Computed values

Compound  Symmetry  Case  Theory  Remark  Highest phonon wavenumber at q = 0 (without LO–TO splitting) [cm⁻¹]  lab value
BaScMg2In2  P-3m1  -  DFT (PBEsol)  without LO-TO splitting  260  -
Zr3Bi2  R-3m, No. 166  on the lattice of Ti3Bi2  DFT (r2SCAN)  without LO-TO splitting  287  -
Zr5Co  P4/mmm, No. 123  -  hybrid DFT (HSE06)  without LO-TO splitting  211  -
Sc2FeAuC  P4/mmm, No. 123  at 4 GPa  DFT (r2SCAN)  without LO-TO splitting  851  -
wurtzite BP  P63mc, No. 186  -1.6% uniaxial strain along [11-20]  GFN1-xTB (tight binding)  without LO-TO splitting  806  unstrained BP (zinc blende, F-43m): highest zone-centre phonon 794 cm⁻¹ (300 K, Raman scattering)
Pt2CoAl3  P4/mmm, No. 123  +1.5% uniaxial strain along [110]  PET-OMAD-S (machine-learned potential)  without LO-TO splitting  344  -
Cu8SF6  R-3, No. 148  -  PET-MAD-S 1.6 (machine-learned potential)  without LO-TO splitting  438  -
ZrV2O4  Imma, No. 74  on the lattice of TiV2O4  hybrid DFT (HSE06)  without LO-TO splitting  806  -